{"formula": "NiAl3", "sg": "Pmmm", "case": "+1.6% biaxial strain in the (001) plane", "xc": "PBEsol", "remark": "without LO-TO splitting", "highest Γ-point phonon frequency [cm^-1]": 397}
{"formula": "CoNi4Ag3", "sg": "Cmmm", "xc": "TASK", "magnetic moment per atom [μB per atom]": 0.55}
{"formula": "Sr4Ca4Mg3Ag", "sg": "No. 1", "case": "at p = 4 GPa", "xc": "r2SCAN", "remark": "doubtful: the cells may differ in a second way, such as a distortion that only some of them made, so their differences needn't come from the stated change", "D(E) averaged from about 0.4 eV below to about 0.4 eV above EF [states/eV per atom]": 0.859}
{"formula": "KMgAsO4", "sg": "I-4", "xc": "PBEsol", "ε(0)": 5.4}
{"formula": "Li6AsBi", "sg": "P-6m2", "xc": "r2SCAN", "conduction-band effective mass [m_0]": 0.29}
{"formula": "Y2Al3BN6", "sg": "No. 146", "xc": "PET-OMat-S (machine-learned potential)", "ΔHf [eV per atom]": -1.27}
{"formula": "Zr3VC3N", "sg": "No. 160", "xc": "r2SCAN", "D(E) averaged from about 0.2 eV below to about 0.2 eV above EF [states/eV per atom]": 0.214}
{"formula": "Pt10GaPb", "sg": "Pmmm", "xc": "PBEsol", "bulk elastic modulus [GPa]": 239}
{"formula": "Cs2CdSi", "sg": "No. 63", "xc": "PET-OMat-S (machine-learned potential)", "lowest optical phonon frequency at Γ (imaginary shown as negative) [cm^-1]": 34.28}
{"formula": "MgZn2SSe2", "sg": "No. 44", "xc": "B3PW91", "mean atomic volume [Å³/atom]": 23.1}
{"formula": "Mn2FeRh2CoAl2", "sg": "No. 115", "xc": "TM", "remark": "doubtful: it includes the strain energy of another functional's geometry", "ΔHf [eV per atom]": -0.45}
{"formula": "BaCeFe2O6", "sg": "No. 123", "xc": "optB86b-vdW+SOC", "D(E) averaged from about 0.2 eV below to about 0.2 eV above EF [states/eV per atom]": 0.914, "magnitude of the largest atomic orbital magnetic moment [μ_B]": 0.525}
{"formula": "alpha-SrSiO3", "sg": "No. 15", "case": "-1.2% uniaxial strain parallel to [010]", "xc": "PBEsol", "mean atomic volume [Å³/atom]": 14.7, "measured": "unstrained SrSiO3 (C2/c): volume = 14.87 Å³/atom (293 K, diffraction)"}
{"formula": "IrAgNi2Al4", "sg": "No. 107", "xc": "PBEsol", "C33 [GPa]": 197.7, "C44 [GPa]": 99.30, "Poisson's ratio νH in the Hill approximation": 0.350, "polycrystalline longitudinal sound velocity [km s⁻¹]": 5.395, "polycrystalline shear wave velocity [km s⁻¹]": 2.593, "θD from elastic constants [K]": 366.7}
{"formula": "Hf2MnSe4", "sg": "C2/m", "xc": "SevenNet-l3i5 (machine-learned potential)", "ΔHf [eV per atom]": -1.08}
{"formula": "MgCuGaTe3", "sg": "No. 8", "xc": "r2SCAN", "remark": "doubtful", "orientationally averaged effective hole mass (harmonic average) [m_0]": 0.277}